DFT results

Crystal	Space group	System	Theory	Remark	Result	observed
Ti2BC	P21/m	(100) surface, 13.1 Å film	r2SCAN	-	density of states within about 0.2 eV of the Fermi level 0.276 states/eV per atom	-
PtTe2	P-3m1	neutral O interstitial, 27-atom cell	PBE+D3(BJ)	-	largest shift of a host atom 0.372 Å	-
In3GaPSb3	Amm2	neutral In-on-Ga antisite, 32-atom cell	r2SCAN	-	mean outward shift of the defect site's first shell of neighbours 0.134 Å; largest shift of a host atom 0.145 Å	-
rocksalt lutetium monosulfide	Fm-3m	-	PBEsol+D3(BJ)	-	density of states within about 0.4 eV of the Fermi level 0.397 states/eV per atom	-
Hf3Zr2C2N3	Cm	neutral C vacancy (next to 5 Hf and 1 Zr), 30-atom cell, from the pure elements	r2SCAN	doubtful: it includes the strain energy of another functional's geometry	formation energy 2.49 eV	-
Sc2SeTe2	-	Ge replacing Sc (Ge(Sc)) (3-fold site) in a sheet, Ge doping level: 25%	PBEsol	doubtful	work function 5.58 eV	-
RuNiGe2	Pmn21	(100) surface plane, film 4.7 angstroms in thickness	PET-OMat-S (machine-learned potential)	-	surface energy 1.43 J/m2	-
Ge (germanium)	-	-	PBEsol	-	shear modulus (Hill average) 44.31 GPa; Young's modulus (Hill average) 108.9 GPa; elastic constant C11 111.4 GPa; elastic constant C12 44.67 GPa; elastic constant C44 53.59 GPa; Poisson's ratio (Hill average) 0.229	shear modulus 54.6 GPa, Young's modulus 128 GPa, C11 128.5 GPa (cubic, 298 K), C12 48.3 GPa (diamond, 300 K), C44 67.7 GPa (diamond, single crystal, 300 K), Poisson's ratio 0.207 (isotropic average of measured elastic constants)
NbMoS4	P-6m2	Re replacing Mo (Re(Mo)), doped at 1 in 4, biaxially strained by +3% in the (0001) plane	SCAN	-	density of states within about 0.4 eV of the Fermi level 0.440 states/eV per atom	-
Ga4AsSb3	R3m	neutral As-site vacancy (V(As)), 32-atom simulation cell, with respect to the elemental phases	LDA	doubtful: it includes the strain energy of another functional's geometry	formation energy 2.73 eV	-
OsFeNi2B4	Pm	-	PBE	-	mean distance from Fe to its 7 nearest neighbours 2.139 Å; mean distance from Ni to its 7 nearest neighbours 2.194 Å	-
hexagonal yttrium oxysulfide	P-3m1	(11-20) surface plane, film 5.6 angstroms in thickness	HSE06@PBE	-	electron affinity 1.73 eV	-